DFT results

## O12 Rb2 Te1 W3 in P31c, at 600 kelvin
DFT (r2SCAN) results
κ_lat (a axis): 1.1 W m⁻¹ K⁻¹
LTC along the b-axis: 1.1 W m⁻¹ K⁻¹
lattice part of the thermal conductivity along c: 0.50 W m⁻¹ K⁻¹

## Fe3 O8 Rh1 Zn2 in R-3m, at 600 kelvin
r2SCAN+U results
κph: 9.6 W m⁻¹ K⁻¹
isotopically pure lattice thermal conductivity: 9.7 W m⁻¹ K⁻¹
lattice thermal conductivity κL for 100 nm grains: 5.6 W m⁻¹ K⁻¹
thermal diffusivity α (lattice only): 2.7 mm²/s
isochoric heat capacity per unit volume: 3.56 MJ/(m³ K)
heat-capacity-weighted anharmonic linewidth (% of frequency): 3.1

## Ga1 O1 P1 Sr1 in P6_3mc, at 300 kelvin
DFT (r2SCAN) results
κph: 11 W m⁻¹ K⁻¹
isotopically pure lattice thermal conductivity: 11 W m⁻¹ K⁻¹
lattice thermal conductivity κL for 100 nm grains: 6.5 W m⁻¹ K⁻¹
thermal diffusivity α (lattice only): 5.8 mm²/s
isochoric heat capacity per unit volume: 1.84 MJ/(m³ K)
heat-capacity-weighted anharmonic linewidth (% of frequency): 0.98

## K2Si4O9 in P63/m, at 300 K
DFT (r2SCAN) results
κ_lat (a axis): 3.6 W m⁻¹ K⁻¹
LTC along the b-axis: 3.6 W m⁻¹ K⁻¹
lattice part of the thermal conductivity along c: 6.9 W m⁻¹ K⁻¹

## F2 Fe2 O1 Se2 Sr2 in I4/mmm, at 300 kelvin
DFT (r2SCAN) results
κph: 3.8 W m⁻¹ K⁻¹
isotopically pure lattice thermal conductivity: 3.8 W m⁻¹ K⁻¹
lattice thermal conductivity κL for 100 nm grains: 3.1 W m⁻¹ K⁻¹
thermal diffusivity α (lattice only): 1.7 mm²/s
isochoric heat capacity per unit volume: 2.22 MJ/(m³ K)
heat-capacity-weighted anharmonic linewidth (% of frequency): 2.3

## scheelite-type LiYbF4, at 300 kelvin
DFT (r2SCAN) results
κph: 5.4 W m⁻¹ K⁻¹
isotopically pure lattice thermal conductivity: 5.4 W m⁻¹ K⁻¹
lattice thermal conductivity κL for 100 nm grains: 3.6 W m⁻¹ K⁻¹
thermal diffusivity α (lattice only): 1.8 mm²/s
isochoric heat capacity per unit volume: 3.02 MJ/(m³ K)
heat-capacity-weighted anharmonic linewidth (% of frequency): 2.2

## NbO2 in P-1, at 300 K
DFT (r2SCAN) results
remark: metallic, and in good metals electrons carry most of the heat; the lattice part leaves out scattering by electrons, so may be too high
κ_lat (a axis): 7.3 W m⁻¹ K⁻¹
LTC along the b-axis: 8.0 W m⁻¹ K⁻¹
lattice part of the thermal conductivity along c: 8.4 W m⁻¹ K⁻¹
measured: NbO2 (I41/a): thermal conductivity 3 W/(m K) (film, 68 nm, in the basal plane, 295 K, time-domain thermoreflectance), thermal conductivity 2.9 W/(m K) (film, 52 nm, along c, 295 K, time-domain thermoreflectance)

## Cu1 O4 Se1 in P2_1/m, at 300 kelvin
DFT (r2SCAN) results
κ_lat (a axis): 5.0 W m⁻¹ K⁻¹
LTC along the b-axis: 2.9 W m⁻¹ K⁻¹
lattice part of the thermal conductivity along c: 2.5 W m⁻¹ K⁻¹

## double perovskite Ca2ScOsO6, at 300 kelvin
DFT (r2SCAN) results
κph: 6.7 W m⁻¹ K⁻¹
isotopically pure lattice thermal conductivity: 6.7 W m⁻¹ K⁻¹
lattice thermal conductivity κL for 100 nm grains: 4.5 W m⁻¹ K⁻¹
thermal diffusivity α (lattice only): 2.4 mm²/s
isochoric heat capacity per unit volume: 2.72 MJ/(m³ K)
heat-capacity-weighted anharmonic linewidth (% of frequency): 1.9

## B19 WIr in Pmma, at 600 kelvin
DFT (r2SCAN) results
remark: metallic, and in good metals electrons carry most of the heat; by r2SCAN, their part is 62 W/(m K) at 300 K; the lattice part leaves out scattering by electrons, so may be too high
κph: 17 W m⁻¹ K⁻¹
isotopically pure lattice thermal conductivity: 18 W m⁻¹ K⁻¹
lattice thermal conductivity κL for 100 nm grains: 13 W m⁻¹ K⁻¹
thermal diffusivity α (lattice only): 6.4 mm²/s
isochoric heat capacity per unit volume: 2.75 MJ/(m³ K)
heat-capacity-weighted anharmonic linewidth (% of frequency): 0.46

## La1 O2 Rb1 in R-3m, at 300 kelvin
DFT (r2SCAN) results
κ_lat (a axis): 5.5 W m⁻¹ K⁻¹
LTC along the b-axis: 5.5 W m⁻¹ K⁻¹
lattice part of the thermal conductivity along c: 2.4 W m⁻¹ K⁻¹

## MgPdPt2O6 in Cmmm, at 300 K
DFT (r2SCAN) results
κph: 30 W m⁻¹ K⁻¹
isotopically pure lattice thermal conductivity: 30 W m⁻¹ K⁻¹
lattice thermal conductivity κL for 100 nm grains: 14 W m⁻¹ K⁻¹
thermal diffusivity α (lattice only): 11 mm²/s
isochoric heat capacity per unit volume: 2.69 MJ/(m³ K)
heat-capacity-weighted anharmonic linewidth (% of frequency): 1.0

## Ba1 Se3 in Pc, at 300 kelvin
r2SCAN+rVV10 results
κph: 0.50 W m⁻¹ K⁻¹
isotopically pure lattice thermal conductivity: 0.51 W m⁻¹ K⁻¹
lattice thermal conductivity κL for 100 nm grains: 0.45 W m⁻¹ K⁻¹
thermal diffusivity α (lattice only): 0.40 mm²/s
isochoric heat capacity per unit volume: 1.27 MJ/(m³ K)
heat-capacity-weighted anharmonic linewidth (% of frequency): 5.9
measured: Ba1 Se3 (P-421m): thermal conductivity 1.07 W/(m K) (polycrystal, 295 K, total thermal conductivity of a semiconductor)

## LiLa2SbO6 in P21/c, at 300 K
DFT (r2SCAN) results
κ_lat (a axis): 2.9 W m⁻¹ K⁻¹
LTC along the b-axis: 2.0 W m⁻¹ K⁻¹
lattice part of the thermal conductivity along c: 2.7 W m⁻¹ K⁻¹

## In1 P2 S6 in R3, at 600 kelvin
r2SCAN+rVV10 results
remark: metallic, and in good metals electrons carry most of the heat; the lattice part leaves out scattering by electrons, so may be too high
κ_lat (a axis): 1.6 W m⁻¹ K⁻¹
LTC along the b-axis: 1.6 W m⁻¹ K⁻¹
lattice part of the thermal conductivity along c: 0.51 W m⁻¹ K⁻¹

## Ba1 Cu1 Se1 Te2 Y1 in Cmcm, at 300 kelvin
r2SCAN+rVV10 results
κph: 2.0 W m⁻¹ K⁻¹
isotopically pure lattice thermal conductivity: 2.0 W m⁻¹ K⁻¹
lattice thermal conductivity κL for 100 nm grains: 1.5 W m⁻¹ K⁻¹
thermal diffusivity α (lattice only): 1.4 mm²/s
isochoric heat capacity per unit volume: 1.41 MJ/(m³ K)
heat-capacity-weighted anharmonic linewidth (% of frequency): 5.2

## ordered HgSn0.5Si0.5As2 in I-4, at 600 kelvin
r2SCAN+rVV10 results
κph: 0.42 W m⁻¹ K⁻¹
isotopically pure lattice thermal conductivity: 0.42 W m⁻¹ K⁻¹
lattice thermal conductivity κL for 100 nm grains: 0.38 W m⁻¹ K⁻¹
thermal diffusivity α (lattice only): 0.27 mm²/s
isochoric heat capacity per unit volume: 1.57 MJ/(m³ K)
heat-capacity-weighted anharmonic linewidth (% of frequency): 7.5

## PuBr3-type NdBr3, at 600 kelvin
r2SCAN+rVV10 results
κ_lat (a axis): 1.5 W m⁻¹ K⁻¹
LTC along the b-axis: 0.36 W m⁻¹ K⁻¹
lattice part of the thermal conductivity along c: 1.2 W m⁻¹ K⁻¹

## Mn1 Te4 Zn3 in P-43m, at 600 kelvin
r2SCAN+rVV10 results
κph: 5.1 W m⁻¹ K⁻¹
isotopically pure lattice thermal conductivity: 5.2 W m⁻¹ K⁻¹
lattice thermal conductivity κL for 100 nm grains: 2.7 W m⁻¹ K⁻¹
thermal diffusivity α (lattice only): 3.6 mm²/s
isochoric heat capacity per unit volume: 1.42 MJ/(m³ K)
heat-capacity-weighted anharmonic linewidth (% of frequency): 3.2

## B2 Co1 Ge1 O6 in R-3, at 300 kelvin
r2SCAN+U results
κ_lat (a axis): 21 W m⁻¹ K⁻¹
LTC along the b-axis: 21 W m⁻¹ K⁻¹
lattice part of the thermal conductivity along c: 15 W m⁻¹ K⁻¹

## Co2 F2 O3 Te1 in Pnma, at 300 kelvin
r2SCAN+U results
κph: 4.2 W m⁻¹ K⁻¹
isotopically pure lattice thermal conductivity: 4.2 W m⁻¹ K⁻¹
lattice thermal conductivity κL for 100 nm grains: 3.1 W m⁻¹ K⁻¹
thermal diffusivity α (lattice only): 1.6 mm²/s
isochoric heat capacity per unit volume: 2.69 MJ/(m³ K)
heat-capacity-weighted anharmonic linewidth (% of frequency): 2.3

## Cr2 O11 P3 in C2/c, at 300 kelvin
r2SCAN+U results
κ_lat (a axis): 5.1 W m⁻¹ K⁻¹
LTC along the b-axis: 4.6 W m⁻¹ K⁻¹
lattice part of the thermal conductivity along c: 6.6 W m⁻¹ K⁻¹

## Ba4 Mn2 O7 in Cmce, at 600 kelvin
r2SCAN+U results
κ_lat (a axis): 2.3 W m⁻¹ K⁻¹
LTC along the b-axis: 2.6 W m⁻¹ K⁻¹
lattice part of the thermal conductivity along c: 2.7 W m⁻¹ K⁻¹

## Ca3 O8 Ta2 in Cmce, at 300 kelvin
DFT (r2SCAN) results
κ_lat (a axis): 5.4 W m⁻¹ K⁻¹
LTC along the b-axis: 3.5 W m⁻¹ K⁻¹
lattice part of the thermal conductivity along c: 4.6 W m⁻¹ K⁻¹